CsAuO (I4/mmm): calculated and measured properties

Lattice constant a: lab: 10.16 Å (diffraction) | calculated: PBEsol 10.09 Å; HSE06 10.31 Å; r2SCAN 10.22 Å
Lattice constant c: lab: 6.17 Å (diffraction) | calculated: HSE06 6.237 Å; r2SCAN 6.21 Å; PBEsol 6.148 Å
Volume: lab: 26.54 Å³/atom (diffraction) | calculated: BEEF-vdW 29.12 Å³/atom; r2SCAN+rVV10 26.03 Å³/atom; r2SCAN 27.01 Å³/atom; PET-OMAD-S (machine-learned potential) 25.92 Å³/atom; MACE-MPA-0 (machine-learned potential) 28.53 Å³/atom; CAM-B3LYP 28.2 Å³/atom; SevenNet-l3i5 (machine-learned potential) 28.49 Å³/atom; HSE06+D3 25.56 Å³/atom; r2SCAN+D4 26.6 Å³/atom; PBE 28.34 Å³/atom; optB88-vdW 27.45 Å³/atom; PBEsol 26.07 Å³/atom; r2SCAN+D3(BJ)-ATM 26.51 Å³/atom; HSE06 27.62 Å³/atom